First-principles data

formula & space group & case & functional & remark & result & experimental value \\
\hline
Sc2SeTe2 & - & freestanding sheet, uniaxial strain of +2.4% in the sheet plane, transverse to the shortest primitive vector & GGA-PBEsol & - & average nearest-neighbor distance 2.768 Å; geometric thickness (center to center of the outermost atoms) 6.583 Å; shortest center-to-vertex distance in the Sc coordination polyhedron 2.617 Å; maximum first-shell bond length around scandium 3.030 Å; in-plane strain perpendicular to the loading direction -0.515 % & - \\
monoclinic In4Se3S & Cm, monoclinic & - & rev-vdW-DF2 & - & conduction-band effective mass 0.07 m_e & - \\
chalcopyrite NaPN2 & - & - & GGA-PBEsol & - & calculated Eg 4.6 eV & - \\
Ti2PtNiSi4 & Pm & -1.6% biaxial strain in the (001) plane & MACE-MPA-0 (machine-learned potential) & - & average volume per atom 15 Å³/atom & - \\
HfSiO4 & P-6m2 & -1% biaxial strain in the (10-10) plane & r²SCAN & - & lowest optical phonon frequency at Γ (imaginary shown as negative) -59.23 cm-1; mean clamped-ion dielectric constant 2.162; directionally averaged long-wavelength refractive index 1.470 & unstrained HfSiO4 (phase not stated): electronic permittivity 3.8 \\
SnSiO4 & P21 & on the lattice of GeSiO4 & GGA-PBE & - & hole eff. mass (directional harmonic avg.) 2.212 m_e & - \\
rhombohedral Pb2SSe & R-3m, rhombohedral & - & GGA-PBE & - & ρ_calc 7.675 g/cm3; average nearest-neighbor distance 3.033 Å; unit-cell parameter a 4.315 Å; lattice constant c 21.15 Å; shortest interatomic distance involving Pb 3.013 Å & - \\
trigonal C5Si & P3m1, trigonal & - & SevenNet-l3i5 (machine-learned potential) & - & average volume per atom 7 Å³/atom & - \\
NiAs-type nickel(II) sulfide & - & (0001)-plane biaxial strain: +3.6% & AM05 & - & average volume per atom 13 Å³/atom & unstrained NiS (P63/mmc): volume 13.60 Å³/atom (diffraction) \\
HfRuMoN3 & I4mm & - & PW91 & - & average DOS within approximately ±0.2 eV of the Fermi level 0.765 states/eV per atom & - \\
cubic perovskite potassium nickel trifluoride & - & (001)-plane biaxial strain: +0.75% & PBEsol+U & not the ground state & average volume per atom 13 Å³/atom & - \\
YFe2Si2 & I4/mmm & - & GGA-PBEsol & - & average DOS within approximately ±0.2 eV of the Fermi level 0.889 states/eV per atom; isotropic shear modulus μ (Hill approximation) 87.50 GPa; aggregate Young's modulus Y (VRH) 220.8 GPa; second-order elastic constant C11 265.0 GPa; second-order elastic constant C12 93.39 GPa; second-order elastic constant C13 111.4 GPa & - \\
tetragonal GeSi3 & P-4m2, tetragonal & - & GGA-PBEsol & - & lowest optical phonon frequency at Γ (imaginary shown as negative) 113.9 cm-1 & - \\
monoclinic Sn2Cu2AuNi3 & Pm, monoclinic & - & PET-OMat-S (machine-learned potential) & - & lowest optical phonon frequency at Γ (imaginary shown as negative) 46.92 cm-1 & - \\
trigonal Ge7Sn & P3m1, trigonal & - & B3PW91 & doubtful: the result may have an error that comes from the set-up or the analysis & calculated Eg 0.0 eV & Ge7Sn (alloy, Fd-3m): band gap 0.46 eV (film, 295 K, photoluminescence peak) \\
wurtzite CdSe & P63mc & - & HSE06@PBE & - & calculated Eg 1.3 eV & band gap 1.7 eV (bulk) \\
CsFeTlF6 & Imma & - & r²SCAN & - & net magnetization 0.0 μB per atom & - \\
tetragonal Ga3As2N5 & I-4m2, tetragonal & - & TPSS & - & average volume per atom 13 Å³/atom & - \\
orthorhombic PbCdSeTe & Pmm2, orthorhombic & - & PET-OMat-S+D3(BJ) (machine-learned potential) & without LO-TO splitting & highest Γ-point phonon frequency 157 cm-1 & - \\
monoclinic GaInCl2Br2 & C2/m, monoclinic & (100)-plane biaxial strain: -1% & rev-vdW-DF2 & - & unit-cell parameter a 11.67 Å; cell length b 3.665 Å; lattice constant c 8.090 Å; ρ_calc 4.287 g/cm3; average nearest-neighbor distance 2.585 Å; shortest center-to-vertex distance in the In coordination polyhedron 3.171 Å & - \\
orthorhombic FePI & Pmn2_1, orthorhombic & uniaxially strained by +2% along [010], zero transverse strain & MACE-MPA-0 (machine-learned potential) & doubtful: it relaxed to a cell whose proportions differ from the given one's by over 8% & ΔE vs. the undeformed cell 2.196 meV atom⁻¹; uniaxial normal stress (compression negative) 1.773 GPa & - \\
RbCl & Pm-3m & - & GGA-PBE & - & calculated Eg 5.1 eV & RbCl (rocksalt, Fm-3m): band gap 8.2 eV (80 K, direct, Γ15(3/2)-Γ1 interband threshold, optical absorption) \\
orthorhombic Ga3P2As & Imm2, orthorhombic & - & SCAN & - & calculated lowest direct bandgap 1.443 eV & - \\
Ruddlesden-Popper Ba2PbO4 & I4/mmm & - & GGA-PBE & - & static relative permittivity 40 & - \\